First-principles data

Ge4SeS3 (space group P-1, no. 2), temperature: 600, bands: hse06, doping: 19 by Boltzmann transport at a constant relaxation time (r2SCAN's bands fitted to HSE06's, with spin-orbit coupling) → Seebeck coefficient at 600 K and a hole concentration of 10¹⁹ cm⁻³ in the constant relaxation time approximation 443 uV/K, conductivity effective mass m*_c for 10¹⁹ cm⁻³ p-type doping at 600 K 0.98 m_e, N_v*K* for 10¹⁹ holes/cm³ at T = 600 K 2.0, power factor S²σ at optimal hole doping at 600 K for a relaxation time of 10 fs 31.5 μW/(cm K²), maximum p-type power factor along the best axis at 600 K (τ = 10 fs) 46.5 μW/(cm K²), best-to-worst-axis S²σ ratio at 600 K, at the hole concentration that maximizes the best-axis S²σ 2.5
spinel CdIn2S4 by HSE → electron complexity factor (HSE06) 1, HSE06 electron effective mass along the lightest direction 0.15 m_e, HSE06 electron effective mass along the heaviest direction 0.15 m_e, minimum vertical separation between the two lowest conduction bands near the CBM (HSE06) 0.54 eV, assured N_v*K* for electrons (HSE06) 1, assured DOS mass m_d* for electrons from HSE06 0.15 m_e
η-carbide Mo3Mn3C by r²SCAN → E_form 0.0 eV/atom
aluminum selenide AlSe (space group R3m, no. 160), temperature: 300, grain: 20, mass of: Al, mass: 171.7 by Boltzmann equation in r2SCAN+rVV10, with Al's mass set to 171.7 → κ_l,avg (300 K, BTE, r2SCAN, mass of one element modified) 14.70 W/m·K, largest principal value of the r2SCAN BTE lattice thermal conductivity tensor at 300 K with the mass of one element artificially altered 21.33 W/m·K, smallest principal component of the lattice thermal conductivity tensor at 300 K from the Boltzmann transport equation with r²SCAN and a modified mass for one element 1.43 W/m·K, r2SCAN-BTE phonon thermal conductivity anisotropy factor (highest/lowest direction) at 300 K after changing the atomic mass of one element 14.90, direction-averaged κ_L at 300 K without isotope scattering (r2SCAN phonon BTE, modified atomic mass for one element) 14.96 W/m·K, r²SCAN BTE mode-averaged phonon linewidth normalized by frequency at 300 K with mass substitution on one element 0.48 %
intermetallic Y12Ni6Cd (321) surface (space group Im-3, no. 204) by r²SCAN → work function Φ 3.2 eV
CdGa2GeAs4 (103) surface (space group I-42m, no. 121) by r2SCAN+rVV10 → surface energy γ 0.8 J m-2
A15 Zr3Sn (210) surface (space group Pm-3n, no. 223) by r²SCAN → surface energy γ 1.6 J m-2
Y5S4Br (space group I4/m, no. 87) by anisotropic Eliashberg theory in r2SCAN → anisotropic Eliashberg T_c (r2SCAN, with any spin-orbit correction) 7.2 K
chalcopyrite CuAlS2 by r2SCAN+rVV10 with independent particles and HSE06's gap, at long wavelengths → independent-particle birefringence Δn in the long-wavelength limit 0.017, n(0) (IPA) 2.38 [experiment: refractive index 2.4 (chalcopyrite)]
calcium vanadium oxide CaV2O5 (space group Pmmn, no. 59) by HSE (remark: without scattering by spins) → a-axis lattice thermal conductivity at 300 K (BTE, HSE06) 7.00 W/m·K, κ_L along b at 300 K (BTE, HSE06) 5.86 W/m·K, BTE-predicted c-direction phonon thermal conductivity κ_ph at 300 K in HSE06 3.61 W/m·K, directionally averaged lattice thermal conductivity κ_L of the isotopically pure crystal at 300 K from the HSE06 phonon BTE 5.52 W/m·K, κ_L along the highest-κ_L direction (BTE, HSE06, 300 K) 7.00 W/m·K
BeCdSn2P4 (space group I-4) by strained cells' stresses (r2SCAN+rVV10) → longitudinal elastic modulus (AMSET input) 129 GPa
SrMnTeO6 (space group P312) by r2SCAN+U → maximum local magnetic moment 2.62 μ_B, magnetisation μ_0M 0.00 T, FM stabilisation energy against the most favourable competing order -1 meV per magnetic atom
lead sulfide PbS2 (space group P-3m1, no. 164) by phonons at Γ and the response to a field (r2SCAN+rVV10) → static dielectric constant used in AMSET 25.2, effective polar optical phonon energy 30 meV
Ni3Mo2O8(TeO3) (space group C2/m) by r2SCAN+U → V/N 12 Å³/atom [experiment: volume 12.08 Å³/atom (293 K, diffraction)]
HgSnS3 (space group C2221) by r²SCAN → density ρ 5.05 g/cm3, energy relative to competing phases 59 meV/atom, cohesive energy E_c 2.85 eV/atom
ilmenite-type ZnTiO3 by G0W0@r2SCAN, before the exciton → computed E_g (G0W0, no excitonic correction) 5.12 eV